formula  space group  case  theory  remark  result  expt.
ZrSnSi2O8  I-4  1 + 1 superlattice  rigid-ion Morse (force field)  -  volume per atom 10 Å³/atom  -
FeWP2  P63/mmc  -  TASK  -  electronic density of states near the Fermi level (within about 0.4 eV) 0.641 states/eV per atom  -
YSe2  Immm  -  HSEsol  doubtful: the cell's symmetry or starting geometry may have kept it from a lower structure  calculated band gap 0.0 eV  -
ScTiRuCo  P4mm  -  SevenNet-l3i5 (machine-learned potential)  -  formation energy -0.6 eV per atom  -
NaPoSeS  I-4m2  1/1 superlattice  HSE  doubtful: it includes the strain energy of another functional's geometry  formation energy -0.5 eV per atom  -
Ru2BC  P-6m2  4/4 superlattice  r²SCAN  -  volume per atom 10 Å³/atom  -
CaFeRuNi3  P6/mmm  1/1 superlattice  GGA-PBEsol  -  formation energy 0.1 eV per atom  -
CrIrNi  P21/m  -  r²SCAN  -  mean interatomic distance between nickel and its 12 nearest neighbouring atoms 2.563 Å  -
ZnPd3  P63/mmc  -  SevenNet-l3i5 (machine-learned potential)  -  formation energy -0.3 eV per atom  -
BaPt2CuAgAu  Cccm  1/1 superlattice  HSE  -  volume per atom 20 Å³/atom  -
ScAgCdP2  P3m1  -  BEEF-vdW  -  formation energy -0.5 eV per atom  -
AlInGa2As4  Pc  2/2 superlattice  GGA-PBEsol  doubtful: the gap is so narrow that the bands may be inverted  m_h* (harmonic average over directions) 0.068 m_e  -
ZnSiP2  R3m  -  BEEF-vdW  doubtful: it includes the strain energy of another functional's geometry  formation energy -0.2 eV per atom  ZnSiP2 (I-42d): formation enthalpy -123.9 kJ/mol
cubic perovskite PbSnO3  -  -  LDA  doubtful: it includes the strain energy of another functional's geometry  formation energy -1.6 eV per atom  -
ZnCN2  R-3m  -  PET-MAD-S 1.6 (machine-learned potential)  -  Voigt–Reuss–Hill shear modulus 37.21 GPa; Hill-averaged Young's modulus 101.1 GPa; elastic stiffness constant C11 150.6 GPa; elastic stiffness constant C12 71.15 GPa; elastic stiffness constant C13 84.89 GPa; elastic stiffness constant C33 382.2 GPa  -
Nb6TeS  P-3  3 + 3 superlattice  r²SCAN  -  electronic density of states near the Fermi level (within about 0.4 eV) 0.530 states/eV per atom  -
Y2InGaC2O2  P3m1  1/1 superlattice  r²SCAN  doubtful  electron effective mass m* 0.65 m_e  -
Cs2MoI3Br3  P3m1  1 + 1 superlattice  SCAN  -  electronic density of states near the Fermi level (within about 0.4 eV) 0.468 states/eV per atom; spin polarization near E_F 80.32 %; maximum local spin moment 1.896 μ_B  -
PtGe2  Pnnm  -  r²SCAN+rVV10  -  formation energy -0.3 eV per atom  -
bct Sn  I4/mmm  -  r²SCAN-L  -  calculated band gap 0.0 eV  Sn (α): band gap 0.0 eV (300 K, direct)
Cr6CoRh  P-4m2  2 + 2 superlattice  r²SCAN  doubtful  net magnetic moment μ 0.5 μ_B/atom  -
MgFePd2  Pmmm  -  LDA  not the ground state  net magnetic moment μ 0.8 μ_B/atom  -
CoPdPt6Si2Ge2  Pm  1/1 superlattice  GGA-PBEsol  -  mean interatomic distance between germanium and its 7 nearest neighbouring atoms 2.531 Å; mean interatomic distance between silicon and its 7 nearest neighbouring atoms 2.440 Å  -
La2FeIrPd2Sb4  P4mm  1 + 1 superlattice  MACE-MPA-0 (machine-learned potential)  -  volume per atom 22 Å³/atom  -
SrSbO2Cl  P21/m  -  r²SCAN  -  electron effective mass m* 0.94 m_e  -
theta-TaN  P-6m2  -  HSE  -  volume per atom 11 Å³/atom  volume 10.78 Å³/atom (diffraction)
ZrTaCo  Fmmm  -  LDA  doubtful: it includes the strain energy of another functional's geometry  formation energy -0.3 eV per atom  -
Fe2Co2Al3Si  P4mm  2/2 superlattice  LDA  -  net magnetic moment μ 0.0 μ_B/atom  -
Au4In4BiSb  P-3m1  1/1 superlattice  r²SCAN  -  volume per atom 25 Å³/atom  -
beta-V2N  P-31m  -  RPA@r²SCAN  -  formation energy -1.0 eV per atom  formation enthalpy -264.5 kJ/mol (298 K)
BaPdRuGe2  I-4m2  -  rSCAN  -  reflectivity R(λ = 589 nm) 45.67 %; real part of the complex refractive index at 589 nm 2.808; extinction coefficient at 589 nm 2.485; real part of the complex refractive index at 193 nm 1.635; extinction coefficient at 193 nm 1.572  -
Y4C2SeS  R3m  1/1 superlattice  HSE  -  volume per atom 20 Å³/atom  -